{"compound": "CoNiPtSi₆", "space_group": "Imm2, no. 44", "method": "WC", "N(E) within ~0.4 eV of EF [states/eV per atom]": 0.174}
{"compound": "W3MoGeSi7", "space_group": "Pm", "system": "Al substituting for Si (site 6 of 7), 14.3% Al", "method": "LDA", "N(E) within ~0.4 eV of EF [states/eV per atom]": 0.251}
{"compound": "AsGaSc₂Ta₂", "space_group": "F222, no. 22", "system": "neutral gallium-on-arsenic antisite defect, supercell size: 36 atoms", "method": "r2SCAN+D3(BJ)", "N(E) within ~0.4 eV of EF [states/eV per atom]": 0.481}
{"compound": "Ge₅Na", "space_group": "P4̄2₁m, no. 113", "system": "indium incorporated on the germanium sublattice (7-fold site), 10% In-doped", "method": "GGA-PBEsol", "remark": "doubtful", "N(E) within ~0.4 eV of EF [states/eV per atom]": 0.228}
{"compound": "fcc Pt", "system": "substitutional manganese atom, 1 in every 27 substituted", "method": "GGA-PBE", "remark": "doubtful", "N(E) within ~0.4 eV of EF [states/eV per atom]": 1.362, "spin polarization near EF [%]": 4.58}
{"compound": "C₂NbSi", "space_group": "R3m, no. 160", "system": "neutral copper at an interstitial site, supercell size: 28 atoms", "method": "GGA-PBE", "N(E) within ~0.4 eV of EF [states/eV per atom]": 0.357}
{"compound": "Fe2Co3Ni3", "space_group": "Pmmm", "method": "GGA-PBE", "N(E) within ~0.4 eV of EF [states/eV per atom]": 0.875, "spin polarization near EF [%]": -51.81, "Hill-averaged shear modulus GH [GPa]": 95.64, "E_VRH [GPa]": 246.8, "max. atomic spin moment ms [μ_B]": 2.737}
{"compound": "NNbTa", "space_group": "P31m, no. 157", "method": "GGA-PBEsol", "N(E) within ~0.4 eV of EF [states/eV per atom]": 0.384}
{"compound": "SSe₂TeZr₂", "space_group": "P3m1, no. 156", "system": "bismuth incorporated on the tellurium sublattice (site 2 of 2), 1 in every 8 substituted", "method": "r²SCAN", "N(E) within ~0.4 eV of EF [states/eV per atom]": 0.355}
{"compound": "AlCuTe₂", "space_group": "R3̄m, no. 166", "method": "GGA-PBEsol", "N(E) within ~0.4 eV of EF [states/eV per atom]": 0.394}
{"compound": "1T-S₂Ti", "method": "optB88-vdW", "N(E) within ~0.4 eV of EF [states/eV per atom]": 0.202}
{"compound": "Mg₃Sc", "space_group": "Pm3̄m, no. 221", "system": "lithium incorporated on the magnesium sublattice, 1 in every 24 substituted", "method": "GGA-PBEsol", "N(E) within ~0.4 eV of EF [states/eV per atom]": 0.876}
{"compound": "B27-BTi", "system": "hafnium incorporated on the titanium sublattice, 1 in every 16 substituted", "method": "r2SCAN+SOC", "N(E) within ~0.4 eV of EF [states/eV per atom]": 0.487}
{"compound": "Ta2Sn4S10TeSe", "system": "sheet", "method": "GGA-PBE", "N(E) within ~0.4 eV of EF [states/eV per atom]": 0.217}
{"compound": "A15 IrNb₃", "system": "tungsten incorporated on the niobium sublattice, 1 in every 24 substituted", "method": "rev-vdW-DF2", "N(E) within ~0.4 eV of EF [states/eV per atom]": 0.779}
{"compound": "hR6-CaSi₂", "method": "GGA-PBEsol", "N(E) within ~0.4 eV of EF [states/eV per atom]": 0.191}
{"compound": "B₄C₄LuY", "space_group": "P4/m, no. 83", "system": "neutral vacancy on the carbon sublattice, supercell size: 40 atoms", "method": "GGA-PBEsol", "N(E) within ~0.4 eV of EF [states/eV per atom]": 0.172}
{"compound": "face-centered cubic Ag", "method": "PBE+SOC", "N(E) within ~0.4 eV of EF [states/eV per atom]": 0.277}
{"compound": "Heusler Cu₂InLa", "method": "GGA-PBE", "N(E) within ~0.4 eV of EF [states/eV per atom]": 0.402}
{"compound": "TiRhCoAl", "space_group": "P4mm", "system": "neutral Al vacancy, 32-atom cell", "method": "SCAN", "N(E) within ~0.4 eV of EF [states/eV per atom]": 0.512}
{"compound": "Co₄ScZr", "space_group": "F4̄3m, no. 216", "method": "LDA", "N(E) within ~0.4 eV of EF [states/eV per atom]": 1.224}
{"compound": "CrB-type CaSi", "system": "yttrium incorporated on the calcium sublattice, 1 in every 16 substituted", "method": "GGA-PBEsol", "N(E) within ~0.4 eV of EF [states/eV per atom]": 0.451}
{"compound": "B₃N₂P", "space_group": "P3m1, no. 156", "system": "neutral vacancy on the boron sublattice (next to 4 N), supercell size: 24 atoms", "method": "GFN1-xTB (tight binding)", "N(E) within ~0.4 eV of EF [states/eV per atom]": 0.118}
{"compound": "N₄Nb₂TiV", "space_group": "P3̄m1, no. 164", "system": "neutral niobium-on-vanadium antisite defect, supercell size: 32 atoms", "method": "r²SCAN", "N(E) within ~0.4 eV of EF [states/eV per atom]": 0.480}
{"compound": "HfWN2", "space_group": "P-6m2", "system": "Nb substituting for W, 11.1% Nb", "method": "r2SCAN+rVV10", "N(E) within ~0.4 eV of EF [states/eV per atom]": 0.125}
{"compound": "SnGe3", "space_group": "P3m1", "system": "neutral Ge-on-Sn antisite (site 1 of 2), 32-atom cell", "method": "LDA", "remark": "doubtful", "N(E) within ~0.4 eV of EF [states/eV per atom]": 0.137}
{"compound": "CoMnNi₆", "space_group": "P4/mmm, no. 123", "method": "GGA-PBE", "N(E) within ~0.4 eV of EF [states/eV per atom]": 1.193, "spin polarization near EF [%]": -50.21, "max. atomic spin moment ms [μ_B]": 3.361}
{"compound": "AlBa₂Sb", "space_group": "Amm2, no. 38", "method": "GGA-PBEsol", "remark": "doubtful: the average over energy may be far from the value at the Fermi level itself, and can even change the other way", "N(E) within ~0.4 eV of EF [states/eV per atom]": 0.659}
{"compound": "Sn2Si", "space_group": "Imma", "method": "GGA-PBEsol", "N(E) within ~0.4 eV of EF [states/eV per atom]": 0.133}
{"compound": "FeGeSc", "space_group": "P31m, no. 157", "method": "r²SCAN", "N(E) within ~0.4 eV of EF [states/eV per atom]": 0.545, "spin polarization near EF [%]": -32.95, "max. atomic spin moment ms [μ_B]": 2.921, "measured": "FeGeSc (hexagonal Fe2P-type, P-62m): ordered moment = 0.53 μB (single crystal, for Fe, 4 K, single-crystal neutron diffraction)"}
{"compound": "CaH₃Ni", "space_group": "R3̄m, no. 166", "system": "cadmium incorporated on the calcium sublattice, 1 in every 7 substituted", "method": "LDA", "N(E) within ~0.4 eV of EF [states/eV per atom]": 0.164}
{"compound": "InMnO₃", "space_group": "P6₃/mmc, no. 194", "system": "neutral vacancy on the manganese sublattice, supercell size: 30 atoms", "method": "GGA-PBEsol", "remark": "not the ground state", "N(E) within ~0.4 eV of EF [states/eV per atom]": 0.119, "spin polarization near EF [%]": 69.61, "net spin magnetisation per cell [μ_B]": 17, "max. atomic spin moment ms [μ_B]": 2.914}